Computed values

With PBE, we obtain for La₂ScAlO₆ (P4/mmm) a volume of 12 Å³ per atom.
With PBE+D3(BJ), we obtain for KAgBrI (R3m) a formation energy of -1.2 eV per atom.
With PBEsol, we obtain for In5P3As2 (R3m) a volume of 27 Å³ per atom.
With MACE-MPA-0 (machine-learned potential), we obtain for zinc-blende TaN a volume of 13 Å³ per atom. Measurements on TaN (P6/mmm) find a volume of 11.28 Å³/atom (diffraction).
With PBE, we obtain for Al2AsP (P-4m2) a calculated band gap of 1.3 eV.
Calculations on 1T-SnSSe (under uniaxial strain of +2.4% in the [112̄0] direction) with PBE+D3(BJ) (remark: doubtful) yield a static dielectric constant of 19.
Calculations on GeGa₂Te₄ (I4̄m2) with LDA (remark: without LO-TO splitting) yield a highest zone-center phonon of 165 cm⁻¹.
Calculations on AuAg9InSn (P4mm) with PET-OMAD-S (machine-learned potential) yield a bulk modulus of 105 GPa.
Calculations on GaAlP₂ (P3m1) (pressurized to 1.5 GPa) with PBE+D3(BJ) yield a volume of 20 Å³ per atom.
With LDA, we obtain for VSSe (P6̄m2) (+2% (0001) biaxial strain) a magnetic moment of 0.2 μB per atom.
Calculations on MnCoSi (P63/mmc) with LDA yield a magnetic moment of 0.8 μB per atom.
Calculations on TeSi₃O₈ (C2) with PBE (remark: doubtful: it includes the strain energy of another functional's geometry) yield a formation energy of -2.2 eV per atom.